crystal; space group; system; experimental value; functional; remark; result
Co₂Ni₂Cu₃; Imm2; at p = 4 GPa; -; HISS; -; magnetic moment 0.79 μB per atom
C40 titanium disilicide; -; +1.5% [11̄00] uniaxial strain; unstrained TiSi2 (Fddd): volume = 14.14 Å³/atom (diffraction); PET-OMat-S (machine-learned potential); -; cell volume per atom 14.3 Å³/atom
ScSbSe₃; -; sheet, in-plane strain: +0.8%, biaxial; -; r²SCAN; -; calculated bandgap 1.36 eV
Ag₂ZnSiTe₄; I4̄; constrained to the Na₂ZnSiTe₄ lattice; -; TASK; -; directional harmonic mean hole mass ⟨1/mh*⟩⁻¹ 0.358 m0
In₈Al₂AsPSb₈; C222; -; -; MACE-MPA-0 (machine-learned potential); -; formation enthalpy -0.14 eV atom⁻¹
ZrCoSi; Pnma; biaxially strained by +2.4% in the (010) plane, cell otherwise fixed; -; optPBE-vdW; -; calculated bandgap 0.00 eV
EuPt; Cmcm; -; -; r²SCAN; -; "mean Fermi velocity ⟨vF⟩ 0.912 10⁵ m/s; electron spin polarization in an energy window around EF 92.14 %; maximum spin magnetic moment on a single atom 6.426 μ_B"
Ir₃Ni₂; R3̄m; -; -; r²SCAN; doubtful: two programs disagree under PBEsol; magnetic moment 0.30 μB per atom
lead diiodide (PbI₂); -; sheet, in-plane strain: +1%, biaxial; -; WC; -; ionisation energy 6.36 eV
Ca5Au4In; P4/mmm; -; -; MS-B86bl; -; mean density of states in a window of roughly ±0.2 eV centred on EF 0.625 states/eV per atom
CsAgCdTe2; I-4m2; -; -; BLYP; -; formation enthalpy -0.70 eV atom⁻¹
MgZn₃SeTe₃; P3m1; constrained to the MgCd₃SeTe₃ lattice; -; GGA-PBEsol; -; θD from elastic constants 196.2 K
YCuAlGa; Cmc21; -; -; GGA-PBEsol; -; calculated bandgap 0.00 eV
Nb₃Co₂Rh; Cm; at p = 3 GPa; -; optPBE-vdW; -; cell volume per atom 14.6 Å³/atom
CsNa₂TaSe₃O; Cm; -; -; evGW0@r2SCAN; -; calculated Eg^dir 4.764 eV
SrZrSb; I4/mmm; (001) biaxial strain, ε = +2.4%; -; GGA-PBEsol; -; cell volume per atom 29.3 Å³/atom
In₄CuO₇; C2/m; at p = 8 GPa; -; PBEsol+DMFT; -; "largest lasting magnetic moment of any d shell in the paramagnetic regime 0.749 μ_B; instantaneous d-shell moment (maximum over sites) 0.905 μ_B"
CdHg₃Mg₄S₂Se₆; Cm; +1% [010] uniaxial strain; -; N12-SX; -; calculated bandgap 1.15 eV
ZnBe₂S₂Se; C222; -; -; GGA-PBEsol; -; calculated bandgap 1.70 eV
2H-tungsten(IV) telluride; P6₃/mmc; -1.5% [112̄0] uniaxial strain; -; rev-vdW-DF2; -; cell volume per atom 25.2 Å³/atom
Ni₂Cu₂InSn; P6̄m2; -; -; HSE06; -; mean density of states in a window of roughly ±0.2 eV centred on EF 0.261 states/eV per atom
magnesium germanium nitride (MgGeN₂); R3̄m; +0.5% [11̄00] uniaxial strain; MgGeN2 (Pna21): band gap = 4.28 eV (film, optical transmittance); HSE06; -; calculated bandgap 3.82 eV
Pb2AlBiO6; Fm-3m; -; -; MACE-MPA-0 (machine-learned potential); without LO-TO splitting; highest optical phonon frequency at Γ 676 1/cm
C₂H₆O₆; P2₁/c; -; -; HSE06+D3; -; maximum distance from O to its first-shell neighbors 1.363 Å